Computed values

Zn4TeSSe2 (Pm) by GGA-PBEsol => energy of formation -0.60 eV per atom
HfZrS3Se (P3m1), +3.6% biaxial strain in the (0001) plane by MACE-MPA-0+D3(BJ) (machine-learned potential) => lowest optical phonon at the zone centre (negative if imaginary) 21.13 cm⁻¹
ZrN (#194) by r²SCAN+rVV10 (remark: doubtful: it includes the strain energy of another functional's geometry) => energy of formation -2.03 eV per atom [measured: ZrN (B1, Fm-3m): formation enthalpy -365.5 kJ/mol]
Al₃PAs₂ (#186), same cell size and shape as Ga₃PAs₂ by GGA-PBEsol => mean distance to the nearest neighbour 2.403 Å, mean distance from the Al site to its 4 nearest neighbours 2.418 Å
HgZnNCl (#156), same cell size and shape as CdZnNCl by PBE0 => theoretical band gap 0.00 eV
GeSi₆C (#6), uniaxially strained by +1.6% along [010] by GGA-PBEsol => density of states within about 0.2 eV of the Fermi level 0.090 states/eV per atom, energy relative to the unstrained cell 1.898 meV/atom, uniaxial stress, positive in tension 2.369 GPa
In₂Ga₃AlAs₆ (#156) by GGA-PBEsol => lattice constant a 4.105 Å, lattice constant c 20.17 Å, density 5.164 g/cm³, mean distance to the nearest neighbour 2.479 Å
InAl₃C₃ (#187), uniaxially strained by -0.75% along [11̄00] by GGA-PBE => density of states within about 0.2 eV of the Fermi level 0.285 states/eV per atom, energy relative to the unstrained cell 0.360 meV/atom, uniaxial stress, positive in tension -1.044 GPa
Ge₂SSe (#11), +3.6% isotropic strain within the (001) plane by DFT-LDA => volume 21.5 Å³ per atom
ZnIn2SiO6 (P-6m2) by MACE-MPA-0 (machine-learned potential) => elastic constant C44 46.16 GPa
PtCu₃Sn₄ (#10), +2% isotropic strain within the (010) plane by PW91 => density of states within about 0.2 eV of the Fermi level 0.366 states/eV per atom
AuInO₂ (#194), uniaxially strained by +2.4% along [112̄0] by GGA-PBEsol => lattice constant c 12.27 Å, density 9.627 g/cm³, mean distance to the nearest neighbour 2.068 Å, shortest distance from O to its first shell of neighbours 2.033 Å, longest distance from O to its first shell of neighbours 2.198 Å, mean transverse strain -0.642 %
TiMoN₂ (#187) by PET-OMAD-S (machine-learned potential) (remark: without LO-TO splitting) => top optical phonon 607 cm⁻¹
filled skutterudite NaFe₄Sb₁₂ by r²SCAN => density of states within about 0.4 eV of the Fermi level 0.384 states/eV per atom, spin polarisation near the Fermi level -76.48 %, largest spin moment on one atom 1.118 μB [measured: ordered moment 0.6 μB (filled skutterudite, powder, for Fe, 2 K, neutron diffraction)]
AuCu3-type YIn₃ (#221) by r²SCAN => volume 24.6 Å³ per atom [measured: volume 24.33 Å³/atom (diffraction)]
SnSi₃ (#115), -3% isotropic strain within the (001) plane by PET-OMat-S (machine-learned potential) (remark: without LO-TO splitting) => top optical phonon 466 cm⁻¹
LiI (Fm-3m), at 2 GPa by r²SCAN+SOC => volume 25.2 Å³ per atom [measured: LiI (Fm-3m) at ambient pressure: volume 27.00 Å³/atom (diffraction)]
InAl₃P₂As₂ (#25), uniaxially strained by +0.8% along [100] by GGA-PBE => volume 23.6 Å³ per atom
B3 AlSb by GGA-PBEsol => density 4.228 g/cm³, mean distance to the nearest neighbour 2.667 Å, lattice constant a 6.160 Å, mean distance from the Al site to its 4 nearest neighbours 2.667 Å [measured: density 4.26 g/cm³ (cubic, 298 K), a = 6.138 Å (zincblende, 300 K)]
CoNi₃ (#166), -1.5% strain along [0001], no Poisson relaxation by PET-OMat-S (machine-learned potential) => energy relative to the unstrained cell 2.958 meV/atom, uniaxial stress, positive in tension -5.981 GPa
AuSbAsCl (#160) by GGA-PBEsol => volume 23.5 Å³ per atom
Cs₂HfMgBr₆ (#164) by PET-OMat-S (machine-learned potential) => lowest optical phonon at the zone centre (negative if imaginary) -42.53 cm⁻¹
MoTiCr₂N₄ (#10), same cell size and shape as HfTiCr₂N₄ by GGA-PBEsol => density of states within about 0.2 eV of the Fermi level 0.529 states/eV per atom, spin polarisation near the Fermi level 16.12 %, largest spin moment on one atom 2.327 μB
Fe₃Ag₂Co₃Ga₂ (#99), same cell size and shape as Fe₃Rh₂Co₃Ga₂ by RPBE => net moment 1.28 μB per atom
Cd₃Zn₃S₅Se (#8), +1% biaxial strain parallel to (001), zero out-of-plane strain by PBE0@PBE => theoretical smallest direct gap 3.015 eV
Cd₄SSeTe₂ (#6), -1.2% isotropic strain within the (001) plane by PET-OMAD-S (machine-learned potential) => energy relative to the unstrained cell 1.788 meV/atom, mean in-plane stress, positive in tension -0.780 GPa
MoSeTe, 2D sheet by RPBE (remark: doubtful) => density of states within about 0.2 eV of the Fermi level 0.186 states/eV per atom
V3S2 (R32) by GGA-PBE => bulk modulus 149 GPa
Sc₃InN₄ (#65), uniaxially strained by +2% along [001] by GGA-PBE => longest distance from In to its first shell of neighbours 2.338 Å, mean transverse strain -0.404 %
Be₃CS (#156), -3.6% biaxial strain parallel to (0001), zero out-of-plane strain by PBE+D3(BJ) => mean distance to the nearest neighbour 1.861 Å, shortest distance from Be to its first shell of neighbours 1.815 Å
ScInAl₂O₆ (#164) by MACE-MPA-0 (machine-learned potential) => volume 10.9 Å³ per atom
cubic LaH₂, I4/mmm starting geometry by GGA-PBEsol => density of states within about 0.2 eV of the Fermi level 0.314 states/eV per atom, mean Fermi velocity 5.126 10⁵ m/s, energy relative to the fluorite structure 1.02 meV/atom